Simulation summary

Calculations on L12 TaCo3(111) (8.4 Å film) with GGA-PBE yield a theoretical band gap of 0.0 eV.

Calculations on VMo2NbO8 in Pmmm with r2SCAN meta-GGA (remark: doubtful) yield a theoretical band gap of 0.0 eV.

Calculations on CsRbCl2 in P4/mmm with HSE06 hybrid DFT yield a theoretical band gap of 6.0 eV.

With GGA-PBE, we obtain for Ti2ZnSi(110) in Pmmm (6.8 Å film) a theoretical band gap of 0.0 eV.

Calculations on the (11-20) surface of Al3NPAs in P3m1 (5.5 Å film) with HSEsol yield a theoretical band gap of 1.4 eV.

With revPBE, we obtain for the (11-20) surface of Au2CdHfSn2 in R3m (9.2 Å film) a theoretical band gap of 0.0 eV.

With r2SCAN+D3(BJ), we obtain for a sheet of Cu3Bi2 in P-3m1 (3 layers) a theoretical band gap of 0.0 eV.

Calculations on Al2NP in R3m with HSE06 hybrid DFT yield a theoretical band gap of 0.2 eV.

Calculations on the (11-20) surface of MgZnTe2 in P3m1 (8.9 Å film) with HSE06@PBE yield a theoretical band gap of 3.0 eV.

Calculations on an isolated sheet of WMoTe4 in C2/m (2 layers) with GLLB-SC yield a theoretical band gap of 1.5 eV.

Calculations on Mg2Si(111) in Fm-3m (18.3 Å film) with GGA-PBE yield a theoretical band gap of 0.6 eV. Experimentally, bulk Mg2Si (Fm-3m) has a band gap of 0.77 eV (extrapolated to 0 K).

With r2SCAN meta-GGA, we obtain for HfNbC2 in P4/mmm a theoretical band gap of 0.0 eV.

Calculations on Al3AsSb2 in P3m1 with HSE06 hybrid DFT yield a theoretical band gap of 1.0 eV.

With HSE06 hybrid DFT, we obtain for an isolated sheet of Hf2Zr2Se5S3 a theoretical band gap of 1.4 eV.

Calculations on an isolated sheet of 4H-SnS2 in P63mc (2 layers) with HSE06+D3(BJ) yield a theoretical band gap of 2.3 eV. As measured, bulk SnS2 (4-layer polytype, P63mc) has a band gap of 2.22 eV (optical absorption).

Calculations on CrSn2(0001) in P6222 (7.4 Å film) with GGA-PBEsol yield a theoretical band gap of 0.0 eV.

Calculations on a (11-20) film of NiCu (about 7 Å thick ({110} on the underlying cubic axes)) with GGA-PBEsol yield a theoretical band gap of 0.0 eV.

With GGA-PBEsol, we obtain for CuIn2(010) in C2/m (8.6 Å film) a theoretical band gap of 0.0 eV.

Calculations on GaAlAs2(11-20) in P3m1 (8.0 Å film) with WC yield a theoretical band gap of 1.5 eV.

With HSE06@PBE, we obtain for InGaO3 in R3c a theoretical band gap of 3.3 eV. Experimentally, InGaO3 (β-Ga2O3 type, C2/m) has a band gap of 3.3 eV (approximate).

With HSE06@PBE, we obtain for BaCdSbF(100) in P4/nmm (9.1 Å film) a theoretical band gap of 1.3 eV.

With HSE06@PBE, we obtain for a (10-10) film of LiCl (about 14 Å thick) a theoretical band gap of 7.1 eV.

Calculations on RbNaTe in F-43m with HSE06 hybrid DFT yield a theoretical band gap of 2.7 eV.

Calculations on K4HgAs2 in R-3m with LDA (VWN) yield a theoretical band gap of 0.6 eV.